CuAlTe<sub>2</sub> in Pmn2<sub>1</sub> by WC -> computed minimum direct energy gap 0.224 eV [measured: CuAlTe2 (I-42d): band gap = 2.06 eV (approximate)]
C<sub>2</sub>H<sub>6</sub>Cl<sub>5</sub>SeTa in Cmc2<sub>1</sub> by SG4 -> computed minimum direct energy gap 2.278 eV
CO<sub>2</sub>-III in Cmce, at p = 0.5 GPa by rVV10 -> computed minimum direct energy gap 6.868 eV
C<sub>4</sub>H<sub>4</sub>GaI<sub>3</sub>N<sub>2</sub> in P-1, at p = 4 GPa by rVV10 -> computed minimum direct energy gap 1.949 eV
C4H3Cl2NS in P21/c by HSE06+D3(BJ) -> computed minimum direct energy gap 4.317 eV, harmonic mean of the directional hole effective masses 3.155 mₑ
ordered HfSn<sub>0.5</sub>Si<sub>0.5</sub>O<sub>4</sub> in Imm2 by AM05 -> computed minimum direct energy gap 2.586 eV
CsTlHg<sub>2</sub>Sb<sub>2</sub> in P-3m1 by r2SCANh -> computed minimum direct energy gap 0.193 eV
AuCoO<sub>2</sub> in P6<sub>3</sub>/mmc, -2.25% uniaxial deformation along [0001], cell otherwise fixed by r2SCAN -> computed minimum direct energy gap 1.384 eV
Xe in P6<sub>3</sub>/mmc by GLLB-SC -> computed minimum direct energy gap 10.80 eV [measured: Xe (Fm-3m): band gap = 9.28 eV (experimental value quoted from Haensel et al.)]
CsPbI<sub>3</sub> in Cmcm by GW (G0W0@r2SCAN) -> computed minimum direct energy gap 3.718 eV
C<sub>2</sub>H<sub>6</sub>Hg in P2<sub>1</sub>/c by CAM-B3LYP -> computed minimum direct energy gap 8.204 eV
C<sub>6</sub>H<sub>11</sub>F<sub>6</sub>N<sub>2</sub>P in P2<sub>1</sub>/c, at p = 2 GPa by r2SCAN+rVV10 -> computed minimum direct energy gap 5.102 eV